DFT results

We ran r2SCAN on CoSr2TeSe5 in #62 and found that its net moment is 0.00 μB/atom. We ran r2SCAN on yttrium scandate in #161 and found that its bulk modulus is 157 GPa. When Cr2CoCuTe6 in #74 is calculated with r2SCAN+rVV10 (remark: the magnetic order is undecided), the largest atomic moment is 3.04 μB, the magnetisation is 0.25 T, the size of the spin polarisation at Fermi level is 11 % and the lead of parallel spins over the best other order is 1 meV per magnetic atom. We ran r2SCAN on the (110) face of eta-manganese(II) nitride in #139 and found that its surface energy is 1.01 J/m2. When Nb4Ta17Ti2MnS16 in #6 is calculated with LDA, the bulk modulus is 140 GPa. We ran r2SCAN+rVV10 on Nb2AlScTe6 in #8 and found that its largest atomic moment is 0.56 μB, its magnetisation is 0.02 T and its lead of parallel spins over the best other order is 11 meV per magnetic atom. We ran r2SCAN+U on VY2O5 in #15 (remark: the magnetic order is undecided) and found that its net moment is 0.12 μB/atom. We ran r2SCAN on LiCa6Ni3O12 in C2 and found that its energy of formation is -2.33 eV/atom. We ran r2SCAN on Mn2Ti4SiC5 in #194 and found that its energy of formation is -0.68 eV/atom. We ran r2SCAN on MnSr3O4 in #29 and found that its shear modulus is 50 GPa and its Young's modulus is 126 GPa. We ran r2SCAN+rVV10 on InScSb2 in #194 and found that its net moment is 0.00 μB/atom. We ran r2SCAN on ordered Na0.5Li0.5Sn in #166 and found that its volume is 26.2 Å³/atom. When FePdSi in Pnma (double counting: fixed, bands: pbesol, kelvin: 600) is calculated with PBEsol+DMFT at 600 K with a fixed double counting, paramagnetic, the paramagnet's gap by DMFT is 0.0 eV, the mass enhancement by DMFT is 3.25, the electronic heat capacity coefficient γ by DMFT, per formula unit is 35.4 mJ/(mol K²), the paramagnet's largest lasting local moment along one axis by DMFT is 1.28 μB and the largest instantaneous local moment along one axis by DMFT is 2.04 μB. When RuNi3Sb3 in #63 is calculated with r2SCAN+rVV10, the energy of formation is -0.12 eV/atom. When V4SiAs4 in #59 is calculated with r2SCAN+rVV10, the largest atomic moment is 1.00 μB, the magnetisation is 0.00 T, the size of the spin polarisation at Fermi level is 0.00 % and the lead of parallel spins over the best other order is -15 meV per magnetic atom. We ran r2SCAN on Hf3N in #10 and found that its volume is 17.0 Å³/atom. We ran r2SCAN on the (11-20) face of OsMgBiBaO6 in #146 and found that its surface energy is 1.05 J/m2. We ran r2SCAN+rVV10 on tetragonal TlInTe2 in I4/mcm and found that its bulk modulus is 27 GPa. Experimentally, TlInTe2 (I4/mcm) has a bulk modulus of 19.4 GPa (tetragonal TlSe-type (B37), powder, high-pressure synchrotron XRD). When Fe2ZrSi2 in #139 is calculated with r2SCAN, the volume is 14.3 Å³/atom. We ran r2SCAN on the (100) face of ReBaO3 in #12 and found that its surface energy is 0.45 J/m2. When V2GaSn in P-6m2 is calculated with r2SCAN, the energy of formation is -0.05 eV/atom. We ran r2SCAN+rVV10 on GeSeS3 in #1 and found that its density is 3.28 g/cm³, its energy above competing phases is 19 meV/atom and its cohesive energy is 3.42 eV/atom. We ran r2SCAN on the (001) face of GaIrRh2Mn4 in #119 and found that its surface energy is 1.87 J/m2. We ran HSE06 on SrBeC2O6 in #5 and found that its volume is 11.9 Å³/atom.